Experimentally, CaMgSi2O6 (C2/c) has a shear modulus of 63.7 GPa (diopside, 298 K, average over crystal directions), a Young's modulus of 160.3 GPa (diopside) and a Poisson's ratio of 0.26 (diopside, isotropic mean value for mineral). At the LDA level, diopside (CaMgSi2O6) (C2/c) shows a G_iso of 73.0 GPa, an isotropic Young's modulus of 182 GPa, a ν_iso of 0.249, an elastic modulus C11 of 224 GPa, an elastic modulus C12 of 83.5 GPa and an elastic modulus C13 of 66.4 GPa.

When YNi2B2C (I4/mmm) is measured, the C11 is 294 GPa (single crystal, 300 K, resonant ultrasound spectroscopy), the C12 is 145 GPa (300 K, time of flight) and the C13 is 125 GPa (300 K, ultrasound). At the HSE level, YNi2B2C (I4/mmm) shows a G_iso of 75.6 GPa, an isotropic Young's modulus of 201 GPa, a ν_iso of 0.327, an elastic modulus C11 of 297 GPa, an elastic modulus C12 of 135 GPa and an elastic modulus C13 of 156 GPa.

At the revTPSS level, Re2C (P63/mmc, #194) shows a G_iso of 287 GPa, an isotropic Young's modulus of 705 GPa, a ν_iso of 0.228, an elastic modulus C11 of 776 GPa, an elastic modulus C12 of 242 GPa and an elastic modulus C13 of 218 GPa.

Experiment gives Cr2O3 (R-3c) a shear modulus of 123.2 GPa (eskolaite, single crystal, 298 K, isotropic average), a Young's modulus of 314 GPa (experimental value quoted through Pina et al.), a Poisson's ratio of 0.266 (isotropic average of measured elastic constants), a C11 of 374 GPa (eskolaite, 298 K), a C12 of 148 GPa (single crystal) and a C13 of 175 GPa (eskolaite, 298 K). At the rVV10 level, eskolaite (chromium(III) oxide) shows a G_iso of 98.7 GPa, an isotropic Young's modulus of 256 GPa, a ν_iso of 0.297, an elastic modulus C11 of 314 GPa, an elastic modulus C12 of 135 GPa and an elastic modulus C13 of 171 GPa.

At the vdW-DF-cx level, mullite-type Bi2Ga4O9 shows a G_iso of 51.5 GPa, an isotropic Young's modulus of 131 GPa, a ν_iso of 0.269, an elastic modulus C11 of 122 GPa, an elastic modulus C12 of 71.6 GPa and an elastic modulus C13 of 56.5 GPa.

When LaAl2 (Fd-3m) is measured, the C11 is 144 GPa. At the GGA-PBE level, cubic Laves phase lanthanum dialuminide (Fd-3m, #227) shows a G_iso of 45.7 GPa, an isotropic Young's modulus of 112 GPa, a ν_iso of 0.221, an elastic modulus C11 of 138 GPa, an elastic modulus C12 of 31.2 GPa and an elastic modulus C13 of 31.2 GPa.

As measured, Sr(NO3)2 (Pa-3) has a shear modulus of 13.8 GPa (298 K, Hill average of single-crystal elastic constants), a Young's modulus of 36 GPa (298 K, Hill average of single-crystal elastic constants), a Poisson's ratio of 0.347 (293 K, Hill average of single-crystal elastic constants), a C11 of 42.81 GPa (298 K) and a C12 of 29.21 GPa (293 K, ultrasonic). At the BLYP level, strontium nitrate (Pa-3, #205) shows a G_iso of 8.32 GPa, an isotropic Young's modulus of 22.4 GPa, a ν_iso of 0.348, an elastic modulus C11 of 32.4 GPa, an elastic modulus C12 of 20.6 GPa and an elastic modulus C13 of 20.6 GPa.

At the RPBE level, PrRu4P12 (Im-3, #204) shows a G_iso of 97.7 GPa, an isotropic Young's modulus of 242 GPa, a ν_iso of 0.241, an elastic modulus C11 of 281 GPa, an elastic modulus C12 of 93.0 GPa and an elastic modulus C13 of 93.0 GPa.

As measured, FeF2 (P42/mnm) has a C11 of 126.5 GPa (1.5 K), a C12 of 98.7 GPa (at 1.5 K) and a C13 of 88.81 GPa (298 K). According to r2SCAN+D3, rutile ferrous fluoride (P42/mnm, #136) (remark: D3 may have made this false) has a G_iso of 34.8 GPa, an isotropic Young's modulus of 94.8 GPa, a ν_iso of 0.361, an elastic modulus C11 of 128 GPa, an elastic modulus C12 of 103 GPa and an elastic modulus C13 of 97.7 GPa.

According to rev-vdW-DF2, ZnSO4·7H2O (P212121, #19) has a G_iso of 11.8 GPa, an isotropic Young's modulus of 31.1 GPa, a ν_iso of 0.315, an elastic modulus C11 of 40.8 GPa, an elastic modulus C12 of 22.5 GPa and an elastic modulus C13 of 22.2 GPa.

As measured, CaO (Fm-3m) has a shear modulus of 81 GPa, a Young's modulus of 200 GPa (ceramic), a Poisson's ratio of 0.23, a C11 of 221.89 GPa (rock salt, 298 K, sound velocities) and a C12 of 57.81 GPa (rock salt, 298 K, sound velocities). According to r2SCAN0, quicklime has a G_iso of 85.6 GPa, an isotropic Young's modulus of 208 GPa, a ν_iso of 0.216, an elastic modulus C11 of 242 GPa, an elastic modulus C12 of 62.4 GPa and an elastic modulus C13 of 62.4 GPa.

Experimentally, SmS (Fm-3m) has a shear modulus of 36.5 GPa (NaCl type, polycrystal), a Young's modulus of 88.18 GPa (NaCl type, polycrystal), a Poisson's ratio of 0.208 (NaCl type, polycrystal) and a C11 of 120 GPa (cubic). According to GGA-PBE, rock-salt samarium monosulphide (4f electrons in the valence) has a G_iso of 41.5 GPa, an isotropic Young's modulus of 99.5 GPa, a ν_iso of 0.200, an elastic modulus C11 of 144 GPa, an elastic modulus C13 of 10.7 GPa and an elastic modulus C33 of 144 GPa.